Within r2SCAN+rVV10, Tb3NTe3 (space group P21/c) is found to have a K$_0$ of 55 GPa.
Within DFT-r2SCAN, orthorhombic Ca$_2$SiS$_4$ (calcium thiosilicate) (space group Ama2, no. 40) is found to have a K$_0$ of 42 GPa.
Within DFT-r2SCAN, Zr4PdSi (space group P4/mcc) is found to have a K$_0$ of 130 GPa.
Within DFT-r2SCAN, trigonal Mg$_7$In$_2$Ga (space group P3m1, no. 156) is found to have a K$_0$ of 43 GPa.
Within DFT-r2SCAN, cubic HfNi$_4$Sn (space group F$\bar{4}$3m, no. 216) is found to have a K$_0$ of 188 GPa.
Within DFT-r2SCAN, trigonal Mg$_2$Pd$_3$Sb (space group P$\bar{3}$m1, no. 164) is found to have a K$_0$ of 115 GPa.
orthorhombic TiV$_2$C (space group Cmcm, no. 63) was studied in DFT-r2SCAN, where its K$_0$ equals 226 GPa.
Within DFT-r2SCAN, trigonal Hf$_4$Sb$_2$AsP (space group P$\bar{3}$m1, no. 164) is found to have a K$_0$ of 125 GPa.
Gd2MgGe2 (space group P4/mbm) was studied in DFT-r2SCAN, where its K$_0$ equals 75 GPa.
Within DFT-r2SCAN, hexagonal Ca$_2$Ni$_{12}$P$_7$ (space group P$\bar{6}$, no. 174) is found to have a K$_0$ of 168 GPa.
Within DFT-r2SCAN, NaMgF3 (space group Cmcm) is found to have a K$_0$ of 72 GPa. In experiments on it, the bulk modulus is 54 GPa (powder, high-pressure XRD equation of state extrapolated to zero pressure).
Within DFT-r2SCAN, hexagonal YZn$_3$N$_3$ (space group P6$_3$/mmc, no. 194) is found to have a K$_0$ of 156 GPa.
Within DFT-r2SCAN, orthorhombic YMgIr (space group Pnma, no. 62) is found to have a K$_0$ of 100 GPa.
Within r2SCAN+rVV10, triclinic CuC$_{10}$N$_2$H$_6$I$_4$Br$_2$ (space group P$\bar{1}$, no. 2) is found to have a K$_0$ of 12 GPa.
tetragonal MgIr$_2$Ge (space group P4/mmm, no. 123) was studied in DFT-r2SCAN, where its K$_0$ equals 211 GPa.
Within DFT-r2SCAN, Mg3Ni2In4 (space group C2/m) is found to have a K$_0$ of 53 GPa.
monoclinic NH$_4$La(C$_2$O$_4$)$_2$ (space group P2$_1$/c, no. 14) was studied in r2SCAN+rVV10, where its K$_0$ equals 37 GPa.
Ag2In4Ga (space group C2/m) was studied in DFT-r2SCAN, where its K$_0$ equals 55 GPa.
Within r2SCAN+rVV10, monoclinic C$_6$O$_2$F$_4$ (tetrafluorobenzoquinone) (space group P2$_1$/c, no. 14) is found to have a K$_0$ of 15 GPa.
Sm3NiAlS7 (space group P63) was studied in DFT-r2SCAN, where its K$_0$ equals 66 GPa.
Within DFT-r2SCAN, monoclinic Th$_2$Re$_2$Si$_2$C (space group C2/m, no. 12) is found to have a K$_0$ of 144 GPa.
tetragonal Ti$_2$NbMn (space group P4/mmm, no. 123) was studied in DFT-r2SCAN, where its K$_0$ equals 158 GPa.
Within DFT-r2SCAN, Sc2S3 (space group R-3c) is found to have a K$_0$ of 88 GPa.
La4IrTeSe2 (space group P2/m) was studied in r2SCAN+rVV10, where its K$_0$ equals 65 GPa.